Sr₃RhCrO₆ (strontium rhodium chromium oxide) (R3̄c, rhombohedral) / r2SCAN meta-GGA / largest spin moment on one atom: 2.880 μB
HfPtS₄ (hafnium platinum sulfide) (P2/m, monoclinic), ε_[100] = -1.5%, uniaxial / PBE+D3(BJ) / longest distance from Pt to its first shell of neighbours: 2.439 Å / mean transverse strain: 0.190 %
CuO (P42/mmc), +0.5% biaxial strain in the (001) plane / revPBE / volume: 11.7 Å³/atom [observed: unstrained CuO (C2/c): volume 10.11 Å³/atom (diffraction)]
Zn₇S₄Se₃ (R3m, rhombohedral), R3m chemical order, 29% hetero-pairs / DFT (PBE) / calculated smallest direct gap: 1.505 eV